{"compound": "Sc2AlSi2", "space_group": "P4/mbm", "system": "compare: elements", "method": "DFT (PBEsol)", "PBEsol equilibrium volume [Å3/atom]": 16.98, "E_f (PBEsol) [eV per atom]": -0.775}
{"compound": "Os3SiV4", "space_group": "Im-3m", "system": "no spin", "method": "DFT (r2SCAN)", "bulk modulus B0 [GPa]": 274}
{"compound": "HfSnY", "space_group": "Pnma", "method": "DFT (r2SCAN)", "highest magnetic moment on any atom [μB]": 0.53, "magnetization [T]": 0.19, "absolute DOS spin polarization at EF [%]": 16, "ferromagnetic stabilization energy relative to the lowest competing magnetic order [meV per magnetic atom]": 22}
{"compound": "Ag2CrK3Te3", "space_group": "P4/nmm", "method": "DFT (r2SCAN)", "magnetization M [μB/atom]": 0.00}
{"compound": "U2O3", "space_group": "P-3m1", "method": "DFT (r2SCAN)", "formation energy from the elements [eV per atom]": -3.16}
{"compound": "Fe12Sc", "space_group": "I4/mmm", "method": "DFT (r2SCAN)", "density [g/cc]": 7.15, "energy relative to competing phases [meV per atom]": 60, "atomization energy per atom [eV per atom]": 4.60, "density of states at the Fermi level [per eV per atom]": 0.48}
{"compound": "LiO6OsW", "space_group": "P21/c", "method": "r2SCAN+rVV10", "formation energy from the elements [eV per atom]": -1.86}
{"compound": "As2AuBaLiMg", "space_group": "C2/m", "method": "DFT (PBE)", "calculated smallest direct gap [eV]": 0.50}
{"compound": "Bi2ClO4Yb", "space_group": "P4/mmm", "method": "DFT (r2SCAN)", "highest magnetic moment on any atom [μB]": 0.91, "magnetization [T]": 0.00, "ferromagnetic stabilization energy relative to the lowest competing magnetic order [meV per magnetic atom]": -3, "experiment": "saturation moment per atom = 0.225 μB (tetragonal P4/mmm, powder, in a saturating field, 0.4 K, isothermal magnetization up to 70 kOe)"}
{"compound": "Ba2BeWO6", "space_group": "Fm-3m", "method": "DFT (r2SCAN)", "formation energy from the elements [eV per atom]": -2.75}
{"compound": "Ca2LaAl3", "space_group": "Cmcm", "method": "DFT (PBE)", "formation energy from the elements [eV per atom]": -0.28}
{"compound": "Ti6Sn2N", "space_group": "P-3m1", "method": "DFT (r2SCAN)", "density [g/cc]": 6.17, "energy relative to competing phases [meV per atom]": -14, "atomization energy per atom [eV per atom]": 5.14, "density of states at the Fermi level [per eV per atom]": 0.78}
{"compound": "antifluorite Na2S", "space_group": "Fm-3m", "method": "r2SCANh", "magnetization M [μB/atom]": 0.00}
{"compound": "GeHfIr2Lu", "space_group": "Imm2", "method": "DFT (PBE)", "density [g/cc]": 14.34, "energy relative to competing phases [meV per atom]": 162, "atomization energy per atom [eV per atom]": 6.56, "density of states at the Fermi level [per eV per atom]": 0.62}
{"compound": "Cu3La4O12Re", "space_group": "R3m", "method": "DFT (r2SCAN)", "remark": "the magnetic order is undecided", "highest magnetic moment on any atom [μB]": 0.42, "magnetization [T]": 0.08, "ferromagnetic stabilization energy relative to the lowest competing magnetic order [meV per magnetic atom]": 0.0}
{"compound": "F5OTcV", "space_group": "P2/c", "method": "r2SCAN+U", "average volume per atom [Å3/atom]": 12.9}